## ordered Hf0.5Zr1.5N in No. 38
SevenNet-l3i5 (machine-learned potential) results
G_VRH: 54.64 GPa
Young's modulus (Voigt–Reuss–Hill average): 147.9 GPa
Hill-averaged Poisson ratio: 0.353
v_L (polycrystal): 5.414 km/s
shear sound speed (polycrystalline): 2.579 km/s
Debye temperature (elastic): 341.5 K

## ordered CaHg0.5Zn0.5Se2 in No. 160
DFT-r2SCAN results
volume per atom: 30 Å³/atom

## TaMo3 in Fm-3m
PBEsol+SOC results
E_form: -0.1 eV per atom

## stannite BeCu2SnSe4
PBE0-1/3 results
remark: doubtful: the cell isn't fully relaxed
volume per atom: 21 Å³/atom

## Li2O in No. 62
DFT-PBEsol results
volume per atom: 8 Å³/atom
expt.: Li2O (Fm-3m): volume 8.19 Å³/atom (diffraction)

## Mn3Si in No. 221, constrained to the Mn3Ge lattice
DFT-HSE06 results
electronic density of states near the Fermi level (within about 0.2 eV): 0.556 states/eV per atom
degree of spin polarisation around E_F: -49.72 %
maximum local spin moment: 4.333 μB
expt.: unstrained Mn3Si (DO3, Fm-3m): ordered moment 1.72 μB (for Mn, B site)

## ordered LiMg0.5Zn0.5H3 in No. 146
DFT-PBEsol results
volume per atom: 9 Å³/atom

## ordered In0.2Ga0.6Al0.2N in No. 160
r2SCAN+D3(BJ)+SOC results
E_form: -0.7 eV per atom

## V3W5 in No. 229, +1.5% (110) biaxial strain, out-of-plane dimension fixed
DFT-PBEsol results
electronic density of states near the Fermi level (within about 0.2 eV): 0.572 states/eV per atom
total energy per atom referenced to zero strain: 12.57 meV atom⁻¹
mean in-plane stress (negative in compression): 8.858 GPa

## ZrTi2Te6 in P-31m
r2SCAN+D3(BJ) results
E_form: -0.9 eV per atom

## C15 NbCr2, +1% (001) biaxial strain
DFT-HSE06 results
lowest zone-centre optic mode frequency (negative when imaginary): 197.2 cm^-1

## NaBiTe2 in No. 160
DFT-r2SCAN results
volume per atom: 34 Å³/atom